{"formula": "Sn₆Cu₂Au₃Co", "sg": "P-3m1", "xc": "DFT-PBEsol", "computed bandgap [eV]": 0.00}
{"formula": "YSeH", "sg": "P-6m2", "case": "(11-20) surface, 5.7 Å film", "xc": "PW91", "computed bandgap [eV]": 1.28}
{"formula": "ordered Sn₀.₅Si₀.₂₅Ge₀.₂₅O₂", "sg": "C2", "xc": "HSEsol", "computed bandgap [eV]": 4.35}
{"formula": "CuNiCo(010) slab", "sg": "Imm2", "case": "9.0 Å film", "xc": "DFT-PBEsol", "computed bandgap [eV]": 0.00}
{"formula": "ZnS", "case": "(10-10) film, about 10 Å thick, with O for the outermost S", "xc": "HSE06@PBE", "computed bandgap [eV]": 2.75}
{"formula": "hexagonal CoMnGe", "sg": "P6₃/mmc", "xc": "DFT-PBE", "computed bandgap [eV]": 0.00}
{"formula": "CsGeBrCl₂", "sg": "Cm", "xc": "GW (G₀W₀@LDA)", "computed bandgap [eV]": 2.66}
{"formula": "Al₂InSbAs₂(100) slab", "sg": "Imm2", "case": "8.4 Å film", "xc": "DFT-HSE06", "computed bandgap [eV]": 1.53}
{"formula": "Si₅C₇", "sg": "P1", "xc": "GFN1-xTB (tight binding)", "computed bandgap [eV]": 0.24}
{"formula": "lautite (CuAsS)", "case": "(010)-oriented surface, 3.8 Å film", "xc": "DFT-PBEsol", "remark": "doubtful: the gap is so narrow that the bands may be crossed or inverted", "computed bandgap [eV]": 0.05}
{"formula": "cristobalite silicon(IV) oxide(001) slab", "sg": "P4₁2₁2", "case": "5.2 Å film", "xc": "DFT-PBE", "computed bandgap [eV]": 3.44, "observed": "bulk SiO2 (α-quartz, P3121): band gap = 8.9 eV"}
{"formula": "ordered Ga₀.₅Al₀.₅N(11-20) slab", "sg": "R3m", "case": "6.3 Å film", "xc": "HSE06@PBE", "computed bandgap [eV]": 3.15}
{"formula": "CuPt-type In₀.₅Ga₀.₅P", "xc": "DFT-PBEsol", "computed bandgap [eV]": 0.56, "observed": "band gap = 1.8 eV (CuPt-ordered, 298 K, approximate, spontaneously ordered sample)"}
{"formula": "CuPt-ordered InP₀.₅As₀.₅(11-20) slab", "case": "6.3 Å film", "xc": "DFT-HSE06", "computed bandgap [eV]": 1.14}
{"formula": "ordered In₀.₅Ga₀.₅S₀.₅Se₀.₅", "sg": "R3m", "case": "two-dimensional structure, 2 layers", "xc": "PBE0@PBE", "computed bandgap [eV]": 2.63}
{"formula": "Zr4N4Cl3I", "case": "sheet", "xc": "HSE06@PBE", "computed bandgap [eV]": 3.12}
{"formula": "PbCdSSe", "sg": "R3m", "case": "(11-20) surface, 10.6 Å film", "xc": "BLYP", "computed bandgap [eV]": 1.68}
{"formula": "CdTe", "case": "(110) film, about 9 Å thick, with Se for the outermost Te", "xc": "HSE06@PBE", "computed bandgap [eV]": 1.72}
{"formula": "ordered Hg₀.₈Cd₀.₂Se₀.₂Te₀.₈(11-20) slab", "sg": "R3m", "case": "9.1 Å film", "xc": "r²SCAN+rVV10", "computed bandgap [eV]": 0.98}
{"formula": "ordered Cd₀.₅Zn₀.₅Se(11-20) slab", "sg": "P3m1", "case": "6.3 Å film", "xc": "PBE0@PBE", "computed bandgap [eV]": 3.44, "observed": "bulk Cd0.5Zn0.5Se (alloy, F-43m): band gap = 2.1 eV (experimental value quoted from Adachi's 2009 compilation)"}
{"formula": "WSeTe", "sg": "P63mc", "case": "sheet, 1 layer", "xc": "HSE06@PBE", "computed bandgap [eV]": 1.72}
{"formula": "Pd₂Pt₃(001) slab", "sg": "C2/m", "case": "8.7 Å film", "xc": "DFT-PBEsol", "computed bandgap [eV]": 0.00}
{"formula": "ordered Co₂Hf₀.₅Zr₀.₅Si₂(010) slab", "sg": "C2/m", "case": "5.5 Å film", "xc": "r²SCAN+rVV10", "computed bandgap [eV]": 0.00}
{"formula": "ordered Ga₁.₅Al₀.₅O₃", "sg": "Cm", "xc": "HSE06@PBE", "computed bandgap [eV]": 4.53, "observed": "Ga1.5Al0.5O3 (alloy, monoclinic beta, C2/m): band gap = 5.15 eV (film, XPS energy loss onset)"}
{"formula": "Ga₂InAs₃(100) slab", "sg": "Imm2", "case": "10.2 Å film", "xc": "HSEsol", "computed bandgap [eV]": 1.42}
{"formula": "ordered Cd₀.₂₅Hg₀.₂₅Zn₀.₅S(11-20) slab", "sg": "P3m1", "case": "10.0 Å film", "xc": "vdW-DF-cx", "computed bandgap [eV]": 1.67}
{"formula": "ordered Ti₀.₅Zr₀.₅N(110) slab", "sg": "P4/mmm", "case": "8.8 Å film", "xc": "DFT-PBEsol", "computed bandgap [eV]": 0.00}
{"formula": "TaRhTe3S", "case": "sheet", "xc": "RPBE", "computed bandgap [eV]": 0.00}
{"formula": "LiNa₅C₆(010) slab", "sg": "Imm2", "case": "12.1 Å film", "xc": "HSE06@PBE", "computed bandgap [eV]": 4.66}
{"formula": "chalcopyrite lithium indium ditelluride(110) slab", "sg": "I-42d", "case": "6.9 Å film", "xc": "HSE06@PBE", "computed bandgap [eV]": 2.38, "observed": "bulk LiInTe2 (tetragonal, I-42d): band gap = 1.5 eV (direct)"}
{"formula": "AgBP2S6", "sg": "C2", "case": "sheet, 1 layer", "xc": "HSE06@PBE", "computed bandgap [eV]": 2.29}
{"formula": "TiO2", "sg": "Pnma", "case": "(010) surface, 7.5 Å film", "xc": "HSE03", "computed bandgap [eV]": 4.45, "observed": "bulk TiO2 (anatase, I41/amd): band gap = 3.2 eV"}